Calculated properties

| formula | space group | system | theory | remark | result | experiment |
|---|---|---|---|---|---|---|
| BaSe3 | P-421m | - | HSE | - | computed smallest direct gap 1.866 eV | smallest direct gap = 1.7 eV (powder, optical absorption edge) |
| Sc3InN | Pm-3m | in the La3InN lattice | GGA-PBE | - | density of states within about 0.2 eV of the Fermi level 0.790 states/eV per atom | - |
| HfSnSe4 | I-4 | - | PET-OMAD-S (machine-learned potential) | - | shear modulus (Hill average) 7.24 GPa; Young's modulus (Hill average) 18.22 GPa; elastic constant C11 19.64 GPa; elastic constant C12 3.59 GPa; elastic constant C13 13.31 GPa; elastic constant C33 24.86 GPa | - |
| aluminum | - | -1.5% equibiaxial strain in (001) | r²SCAN | - | resistivity times mean free path, ρλ (in the basal plane) 5.474 10⁻¹⁶ Ω m²; resistivity times mean free path, ρλ (along c) 5.194 10⁻¹⁶ Ω m² | - |
| GaBAsSb | R3m | +0.8% equibiaxial strain in (0001) | r²SCAN | - | strain normal to the (0001) plane -0.253 % | - |
| hexagonal ReB2 | P63/mmc | at 4 GPa | GGA-PBEsol | - | resistivity times mean free path, ρλ (along c) 6.106 10⁻¹⁶ Ω m² | - |
| zinc silicon nitride | P3m1 | - | GGA-PBE | - | computed smallest direct gap 0.611 eV | - |
| 3C-silicon carbide | F-43m | - | GW (G0W0@LDA) | - | computed band gap 2.3 eV | band gap = 2.3 eV |
| LaZn3 | Pm-3m | - | r²SCAN | - | lowest optical phonon at the zone centre (negative if imaginary) -52.29 cm⁻¹ | - |
| LaY3As4 | Pm-3m | - | GGA-PBEsol | - | volume 25 Å³ per atom | - |
| RuAgCu2 | P3m1 | - | PET-OMAD-S (machine-learned potential) | - | formation energy 0.3 eV per atom | - |
| MoPdSi2 | P4/mmm | - | GGA-PBE | - | volume 14 Å³ per atom | - |
| TaMo | P4/nmm | - | r²SCAN | - | density of states within about 0.2 eV of the Fermi level 0.580 states/eV per atom; mean Fermi velocity 7.288 10⁵ m/s | - |
| TiTaRu2 | P-6m2 | - | r²SCAN | - | volume 15 Å³ per atom | - |
| PbCdSe2 | R-3m | - | DFT-LDA | doubtful: it includes the strain energy of another functional's geometry | formation energy -0.5 eV per atom | - |
| Zr2HfN3 | P-3m1 | - | GGA-PBEsol | - | formation energy -1.9 eV per atom | - |